DFT results

According to r2SCAN+rVV10, tetragonal lithium scandium selenide (LiScSe2) in I41/amd (remark: without LO-TO splitting) has a highest phonon wavenumber at q = 0 (without LO–TO splitting) of 254 cm-1. At the r2SCAN+rVV10 level, Cs2TlBi in Fm-3m (remark: without LO-TO splitting) shows a highest phonon wavenumber at q = 0 (without LO–TO splitting) of 73 cm-1. According to r2SCAN, trigonal thallium calcium sulfide (Tl2CaS2) in P-3m1 (remark: without LO-TO splitting) has a highest phonon wavenumber at q = 0 (without LO–TO splitting) of 262 cm-1. When MgTiO3 (R-3) is measured, the highest zone-centre phonon is 714 cm⁻¹ (powder, 293 K, Raman spectroscopy). According to HSE06, lithium niobate-type magnesium titanium trioxide (remark: without LO-TO splitting) has a highest phonon wavenumber at q = 0 (without LO–TO splitting) of 816 cm-1. According to r2SCAN+rVV10, monoclinic BaSe2C2N2 in C2/c (remark: without LO-TO splitting) has a highest phonon wavenumber at q = 0 (without LO–TO splitting) of 2091 cm-1. According to r2SCAN, Li2CdSiO4 in I-42m (remark: without LO-TO splitting) has a highest phonon wavenumber at q = 0 (without LO–TO splitting) of 876 cm-1. According to r2SCAN, monoclinic Li3SbB2O6 in P21/c (remark: without LO-TO splitting) has a highest phonon wavenumber at q = 0 (without LO–TO splitting) of 1295 cm-1. Measurements on H2O (I41/amd) find a highest zone-centre phonon of 3477 cm⁻¹ (powder, 100 K, Raman scattering). At the r2SCAN level, tetragonal dihydrogen monoxide in I41md (remark: without LO-TO splitting) shows a highest phonon wavenumber at q = 0 (without LO–TO splitting) of 3377 cm-1. In the lab, MoO3 (Pnma) shows a highest zone-centre phonon of 1000 cm⁻¹ (298 K, b_u Mo-O1 stretch, infrared spectroscopy). At the r2SCAN level, trigonal molybdic anhydride in P31c (remark: without LO-TO splitting) shows a highest phonon wavenumber at q = 0 (without LO–TO splitting) of 1013 cm-1. At the r2SCAN level, trigonal nickel hafnium sulfide (NiHfS2) in P3m1 (remark: without LO-TO splitting) shows a highest phonon wavenumber at q = 0 (without LO–TO splitting) of 368 cm-1. According to r2SCAN, monoclinic ordered Zr0.5Ti0.5S2 in P2/m (remark: without LO-TO splitting) has a highest phonon wavenumber at q = 0 (without LO–TO splitting) of 348 cm-1. According to r2SCAN, trigonal potassium gold sulfide (KAu3S2) in P-3m1 (remark: without LO-TO splitting) has a highest phonon wavenumber at q = 0 (without LO–TO splitting) of 338 cm-1. At the r2SCAN level, rhombohedral InSbSe3 in R3m (remark: without LO-TO splitting) shows a highest phonon wavenumber at q = 0 (without LO–TO splitting) of 208 cm-1. At the r2SCAN+rVV10 level, rhombohedral Tl3SbTe3 in R3m (remark: without LO-TO splitting) shows a highest phonon wavenumber at q = 0 (without LO–TO splitting) of 164 cm-1. When Tl2SiF6 (Fm-3m) is measured, the highest zone-centre phonon is 690 cm⁻¹ (powder, ATR infrared spectroscopy). According to HSE06, cubic thallium fluorosilicate (remark: without LO-TO splitting) has a highest phonon wavenumber at q = 0 (without LO–TO splitting) of 720 cm-1. According to r2SCAN, orthorhombic praseodymium bismuth oxide (PrBiO3) in Pnma (remark: without LO-TO splitting) has a highest phonon wavenumber at q = 0 (without LO–TO splitting) of 546 cm-1. According to r2SCAN, orthorhombic sodium silver aluminum phosphide (Na2AgAlP2) in Ibam (remark: without LO-TO splitting) has a highest phonon wavenumber at q = 0 (without LO–TO splitting) of 408 cm-1. According to r2SCAN+rVV10, monoclinic rubidium zinc telluride (Rb2ZnTe3) in C2/m (remark: without LO-TO splitting) has a highest phonon wavenumber at q = 0 (without LO–TO splitting) of 190 cm-1. At the HSE06 level, glaserite-type Na2BaMgP2O8 in P-3m1 (remark: without LO-TO splitting) shows a highest phonon wavenumber at q = 0 (without LO–TO splitting) of 1141 cm-1. At the PBEsol level, tetragonal ordered Sr0.5Ca0.5ZrO3 in P42mc (remark: without LO-TO splitting) shows a highest phonon wavenumber at q = 0 (without LO–TO splitting) of 770 cm-1. At the r2SCAN level, rhombohedral magnesium niobium tungsten oxide (MgNb2W2O12) in R3 (remark: without LO-TO splitting) shows a highest phonon wavenumber at q = 0 (without LO–TO splitting) of 1017 cm-1. According to r2SCAN, orthorhombic lanthanum aluminum sulfide (La3AlS6) in Pnn2 (remark: without LO-TO splitting) has a highest phonon wavenumber at q = 0 (without LO–TO splitting) of 472 cm-1. Experiment gives MgO (Fm-3m) a highest zone-centre phonon of 396 cm⁻¹ (rocksalt, single crystal, 300 K, infrared spectroscopic ellipsometry). According to r2SCAN, MgO in Fm-3m (remark: without LO-TO splitting) has a highest phonon wavenumber at q = 0 (without LO–TO splitting) of 399 cm-1. According to r2SCAN, orthorhombic NbCsB2O6 in Pmn21 (remark: without LO-TO splitting) has a highest phonon wavenumber at q = 0 (without LO–TO splitting) of 1519 cm-1.